DFT results

AlB7N8 (No. 156), (0001) plane strained biaxially by +1% | HSE06 | computed smallest direct gap 6.426 eV
Na2Li2CaP2 (R-3m), -0.8% uniaxial strain along [1-100] | r2SCAN | computed smallest direct gap 1.844 eV
Cu2CdSiSSe3 (No. 8), +1.6% axial strain in the [100] direction | PBE0 | computed smallest direct gap 2.308 eV | energy relative to the unstrained cell 1.273 meV/atom | uniaxial stress, positive in tension 1.181 GPa
rhombohedral InSe | evGW0@r2SCAN | computed smallest direct gap 1.380 eV [measured: smallest direct gap 1.35 eV (rhombohedral)]
RbAg2AuS2 (No. 12), (010) plane strained biaxially by -0.8% | optB88-vdW (remark: doubtful: it relaxed to a cell whose proportions differ from the given one's by over 8%) | computed smallest direct gap 2.146 eV
epsilon-Bi2O3, (100) plane strained biaxially by -1.5% | LDA | computed smallest direct gap 1.931 eV [measured: unstrained Bi2O3 (β, tetragonal, P-421c): band gap 2.58 eV]
MgAl2Se4 (No. 121) | HLE16 | computed smallest direct gap 2.995 eV
In4NP2As (No. 115) | SCAN0 | computed smallest direct gap 1.191 eV
MgIn2GeO6 (R-3), on the lattice of MgLa2GeO6 | r2SCAN | computed smallest direct gap 2.220 eV
AgHg2ScSe4 (No. 121), at the lattice parameters of AgHg2AlSe4 | evGW@r2SCAN | computed smallest direct gap 1.759 eV
Sb4Se3Te3 (Cm) | PBEsol+D3(BJ) | computed smallest direct gap 0.192 eV
r-BN, ε_biax = +1.5% in the (0001) plane, all other strains zero | LDA | computed smallest direct gap 4.474 eV [measured: BN (hexagonal (layered), P63/mmc): smallest direct gap 6.42 eV (film, 300 K, photocurrent excitation spectroscopy)]
Ba2SnO4 (No. 70) | optB88-vdW | computed smallest direct gap 2.580 eV
Zn7S6Se (R3m) | HSE06 | computed smallest direct gap 2.748 eV
Ba2Cu3AgO4 (No. 12), under 4.5 GPa pressure | HSE06 | computed smallest direct gap 2.942 eV
LaSc2F3At6 (No. 8) | HSE06+D3(BJ) | computed smallest direct gap 2.157 eV | hole mass (harmonic mean over directions) 0.408 m_e | shear modulus (Hill average) 13.68 GPa | Young's modulus (Hill average) 36.29 GPa | Poisson's ratio (Hill average) 0.326
AgBi3O6 (P2/m) | DSH | computed smallest direct gap 2.101 eV
rock-salt MgSe (Fm-3m), -3% uniaxial strain along [111] | HSE06 | computed smallest direct gap 3.453 eV | energy relative to the unstrained cell 6.657 meV/atom | uniaxial stress, positive in tension -3.430 GPa [measured: unstrained MgSe (zinc blende, F-43m): band gap 4.05 eV (300 K)]
2H-WSe2, (0001) plane strained biaxially by +4.5% | evGW@r2SCAN | computed smallest direct gap 1.540 eV [measured: unstrained WSe2 (P63/mmc): smallest direct gap 1.62 eV (300 K, piezoreflectance)]
ScAl5N6 (No. 156) | r2SCANh | computed smallest direct gap 4.156 eV
HfZr4S10 (No. 12) | evGW0@PBEsol | computed smallest direct gap 2.017 eV
CuAgHgSiSeTe3 (No. 1) | HSEsol | computed smallest direct gap 0.600 eV
BeCd4Se3Te2 (No. 44) | mTASK | computed smallest direct gap 2.004 eV
InNH2 (R3m) | HSE06+D3(BJ) | computed smallest direct gap 3.263 eV